DFT results

| formula | space group | system | functional | remark | result | experiment |
|---|---|---|---|---|---|---|
| orthorhombic CaP₂N₄ | #40 | - | HSE06 | - | calculated band gap 5.9 eV | - |
| tetragonal Cs₃CrO₄F | #140 | - | r²SCAN | - | net moment 0.0 μB/atom | - |
| tetragonal RbKLi₂O₂ | #129 | - | r²SCAN | - | calculated band gap 2.8 eV | - |
| tetragonal Ba₂Mn₂SnAs₄ | #115 | - | r²SCAN+rVV10 | - | lead of parallel spins over the best other order -458 meV per magnetic atom | - |
| NiAs-type CuSn | - | wavelength: 633, thickness: 10 | r²SCAN+rVV10 | - | chroma C* 3; share of sunlight that a flat surface absorbs 21 %; share of daylight that a film 10 nm thick passes 14 %; width of the hyperbolic range of photon energy 0.00 eV | - |
| rhombohedral cesium chlorate (CsClO₃) | #160 | - | HSE06 | - | volume 21 Å³/atom | volume = 19.67 Å³/atom (298 K, diffraction) |
| monoclinic Cs₃Mn₂As₂F₁₃ | #12 | - | r²SCAN+U | - | volume 17 Å³/atom | - |
| monoclinic RbGaSi₃As₄ | #8 | - | r²SCAN | - | energy of formation -0.3 eV/atom | - |
| triclinic Na₈Li₁₅F₂₃ | #2 | - | r²SCAN+rVV10 | - | bulk modulus 38 GPa | - |
| tetragonal aluminum tantalate (AlTaO₄) | #109 | - | HSE06 | - | calculated band gap 4.3 eV | - |
| tetragonal CsHg₂Br₅ | #140 | - | r²SCAN+rVV10 | - | density 5.26 g/cm³; energy above competing phases 67 meV/atom; cohesive energy 2.09 eV/atom | - |
| cubic Ca₄Rh₇As₆ | #229 | - | r²SCAN | - | calculated band gap 0.0 eV | - |
| orthorhombic AgCoF₃ | #65 | - | r²SCAN+U | - | density 6.05 g/cm³; energy above competing phases 84 meV/atom | - |
| hexagonal VCrP | #189 | - | r²SCAN | - | bulk modulus 202 GPa | - |
| orthorhombic La₃Pd₄Zn₄ | #71 | - | PBE | - | density 7.96 g/cm³; energy above competing phases -9 meV/atom; cohesive energy 3.60 eV/atom; states at Fermi level 0.52 per eV per atom | - |
| rhombohedral Cs₃Sc₂Cl₉ | #160 | - | HSE06 | - | calculated band gap 5.2 eV | - |
| trigonal Bi₂HgO₆ | #162 | - | HSE06 | - | volume 14 Å³/atom | - |
| WF5 | C2/c | - | r²SCAN+U+rVV10 | the magnetic order is undecided | largest atomic moment 0.42 μB; magnetisation 0.15 T; lead of parallel spins over the best other order 0.0 meV per magnetic atom | - |
| cubic La₃Cu₃Bi₄ | #220 | - | HSE06 | - | calculated least direct gap 0.62 eV; density 9.41 g/cm³; energy above competing phases -32 meV/atom | - |
| rhombohedral Li₅Co₂H₁₃ | #148 | - | PBE | - | volume 7 Å³/atom | - |
| orthorhombic HfPtSi | #62 | - | PBE | - | bulk modulus 191 GPa | - |
| rhombohedral RbTiF₅ | #155 | - | r²SCAN+U | - | calculated least direct gap 5.80 eV | - |
| TlYZr3S8 | R-3m | - | HSE06 | - | calculated least direct gap 1.54 eV | - |
| cubic NaTl₃ | #225 | - | r²SCAN | - | energy of formation -0.1 eV/atom | - |
| hexagonal Ca₄LaSb₄ | #182 | - | r²SCAN+rVV10 | - | net moment 0.0 μB/atom | - |
| LuZnSn2 | P4/nmm | - | r²SCAN | - | bulk modulus 70 GPa | - |
| orthorhombic Tl₂HgO₂ | #20 | - | r²SCAN+rVV10 | - | shear modulus 10.6 GPa; Young's modulus 28.3 GPa | - |
| CsCuBr3 | I4/mcm | - | HSEsol | - | volume 30 Å³/atom | CsCuBr3 (C2221): volume = 30.98 Å³/atom (diffraction) |
| ZrTi2O | Cmmm | - | r²SCAN | - | energy of formation -1.6 eV/atom | - |
| tetragonal Ta₆Ni₇Ga₆ | #115 | - | PBE | - | volume 15 Å³/atom | - |
| cubic CsKAu₂ | #225 | - | r²SCAN+rVV10 | - | density 7.05 g/cm³; energy above competing phases 57 meV/atom; cohesive energy 2.57 eV/atom | - |
| LaNi2B3 | C2/m | - | PBE | - | volume 12 Å³/atom | - |